Calculated properties

ordered Cd₀.₅Zn₀.₅Se₀.₇₅Te₀.₂₅ [Pmm2]
functional: Stillinger-Weber (force field)
average volume per atom: 26.6 Å³ per atom

BiFeO₃ [P4mm], (001) biaxial strain, ε = -1.5%
functional: rev-vdW-DF2
average volume per atom: 13.0 Å³ per atom
measured: unstrained BiFeO3 (R3c): volume = 12.36 Å³/atom (296 K, diffraction)

Al₂LaLuO₆ [R32], (0001) biaxial strain, ε = -1.2%
functional: DFT (PBEsol)
average volume per atom: 10.1 Å³ per atom

As₃BIn₂ [P3m1], (0001) biaxial strain, ε = +2%
functional: PET-OMAD-S (machine-learned potential)
average volume per atom: 23.9 Å³ per atom

ordered Cs₀.₅Rb₀.₅GeI₃ [P4/mmm], at a pressure of 2 GPa
functional: DFT (PBEsol)
average volume per atom: 37.0 Å³ per atom

B₄SnZn [Pmmm], at a pressure of 4 GPa
functional: rev-vdW-DF2
average volume per atom: 10.7 Å³ per atom

γ-ClCu
functional: GFN1-xTB (tight binding)
average volume per atom: 20.9 Å³ per atom
measured: volume = 19.90 Å³/atom (diffraction)

Hf2ZrTiO8 [Pmm2], -1% biaxial strain in the (001) plane
functional: DFT (PBE)
average volume per atom: 20.0 Å³ per atom

ordered In₀.₅Al₀.₅As₀.₅Sb₀.₅ [Pm]
functional: DFT (PBEsol)
average volume per atom: 28.4 Å³ per atom

chalcostibite-type CuSbSe₂, (010) biaxial strain, ε = -1%
functional: PET-OMAD-S (machine-learned potential)
average volume per atom: 22.8 Å³ per atom

TaNbCN [P4/mmm]
functional: DFT (PBEsol)
average volume per atom: 10.7 Å³ per atom

CsCl-type NiTi, at a pressure of 7.5 GPa
functional: MEAM (force field)
average volume per atom: 12.8 Å³ per atom
measured: NiTi (P21/m) at ambient pressure: volume = 13.68 Å³/atom (diffraction)

Al₅Cu₄Pt [C2/m]
functional: DFT (PBE)
average volume per atom: 14.5 Å³ per atom

Zr6TiGeO16 [C2], -3.6% biaxial strain in the (001) plane
functional: rigid-ion Morse (force field)
remark: doubtful: the cell isn't fully relaxed
average volume per atom: 10.9 Å³ per atom

MnTe [P6₃/mmc], (112̄0) biaxial strain, ε = +2%
functional: DFT (PBEsol)
average volume per atom: 21.7 Å³ per atom
measured: unstrained MnTe (Fm-3m): volume = 26.73 Å³/atom (diffraction)

Al₂GaP₃ [Cc], (001) biaxial strain, ε = +1.5%
functional: r2SCAN+D3(BJ)
average volume per atom: 20.8 Å³ per atom

ordered In₀.₅Ga₀.₅S [P6₃mc]
functional: r2SCAN+rVV10
average volume per atom: 23.9 Å³ per atom

ordered PbHf₀.₅Ti₀.₅O₃ [P4/mmm]
functional: MACE-MPA-0 (machine-learned potential)
average volume per atom: 13.5 Å³ per atom

scheelite O₄SrW, uniaxial strain ε = +1.2% along [001]
functional: DFT (PBEsol)
average volume per atom: 14.6 Å³ per atom

WMo3S6Se2 [Cm], at 1.5 GPa
functional: DFT-LDA
average volume per atom: 17.2 Å³ per atom

C₂Co₃Fe₃Zn₂ [P4mm], (001) biaxial strain, ε = +2%
functional: SevenNet-l3i5 (machine-learned potential)
average volume per atom: 10.9 Å³ per atom

ordered Ga₀.₅Al₀.₅As [P3m1]
functional: GFN1-xTB (tight binding)
average volume per atom: 22.8 Å³ per atom

ordered Hg₀.₅Zn₀.₅Se₀.₅Te₀.₅ [R3m], (0001) biaxial strain, ε = +1.2%
functional: PET-OMAD-S+D3(BJ) (machine-learned potential)
average volume per atom: 27.7 Å³ per atom

HfO₂PbS [P4/mmm], at a pressure of 9 GPa
functional: PET-MAD-S 1.6 (machine-learned potential)
average volume per atom: 16.3 Å³ per atom

In3GaAl4O12 [R3], at 10 GPa
functional: MACE-MPA-0 (machine-learned potential)
average volume per atom: 9.8 Å³ per atom

Li2MnN2 [P-3m1], -1.5% uniaxial strain along [1-100]
functional: DFT (PBEsol)
average volume per atom: 8.2 Å³ per atom

ordered Sn₀.₈Ge₀.₂S₀.₆Te₀.₄ [R3m], (0001) biaxial strain, ε = -1%
functional: DFT (PBE)
average volume per atom: 27.0 Å³ per atom

HfSe₂SnTe₂ [C2], uniaxial strain ε = -1.5% along [100]
functional: PET-MAD-S 1.6+D3(BJ) (machine-learned potential)
average volume per atom: 34.3 Å³ per atom

F₆HgSn [P4/mmm]
functional: PBE+D3(BJ)
average volume per atom: 20.9 Å³ per atom

CaCd₂O₄Zn [Amm2]
functional: DFT (PBEsol)
average volume per atom: 15.3 Å³ per atom

Ge₂Ta [P6₂22], (0001) biaxial strain, ε = +0.75%
functional: DFT (PBEsol)
average volume per atom: 16.0 Å³ per atom
measured: unstrained Ge2Ta (P6222): volume = 15.79 Å³/atom (diffraction)

Co₂NiRuSi₈ [P4/mmm], at a pressure of 2 GPa
functional: DFT (PBEsol)
average volume per atom: 13.0 Å³ per atom